Calculated properties

C4H12P10S8 (space group P-1, no. 2), at a pressure of 2 GPa | DFT (LDA) | electron band mass: 1.31 m_e
cubic trihafnium tetranitride, -2.4% [111] uniaxial strain | HISS | calculated band-gap energy: 2.44 eV; vs experiment: unstrained Hf3N4 (I-43d): band gap 2.05 eV (soft X-ray absorption and emission spectroscopy)
Al4NAs2Sb (space group R3m, no. 160) | hybrid DFT (HSE06) | calculated band-gap energy: 0.00 eV
V3InGa2O9 (space group P21) | PBE+U | net magnetization: 0.40 μ_B/atom
NaSrRhF6 (space group P312, no. 149), +0.8% isotropic strain within the (0001) plane | DFT-PBEsol | volume per atom: 15.1 Å^3/atom
Mg2CdZnTe4 (space group P-4m2, no. 115) | hybrid DFT (HSE06) | calculated band-gap energy: 2.35 eV
Fe3CoPtNi7 (space group Pmmm, no. 47) | BLYP (remark: doubtful: it includes the strain energy of another functional's geometry) | enthalpy of formation: -0.08 eV atom⁻¹
UAl2 (space group Fd-3m), +1% uniaxial strain along [001] | hybrid DFT (HSE06) | near-Fermi-level density of states (DOS, window half-width ≈ 0.2 eV): 0.330 states/eV per atom | spin polarization near the Fermi level: -18.01 % | highest spin moment of any atom: 2.530 μ_B
Ga3AlAsSb3 (space group R3m, no. 160) | DFT (r2SCAN) | near-Fermi-level density of states (DOS, window half-width ≈ 0.2 eV): 0.026 states/eV per atom
BaGe3S4 (space group Cmmm, no. 65) | DFT-PBEsol | enthalpy of formation: -0.63 eV atom⁻¹
Sc8Co4SnSb3 (space group Cm, no. 8) | DFT-PBEsol | enthalpy of formation: -0.62 eV atom⁻¹
tellurium (space group P3_121, no. 152) | r²SCAN-L | volume per atom: 36.6 Å^3/atom; vs experiment: volume 34.00 Å³/atom (diffraction)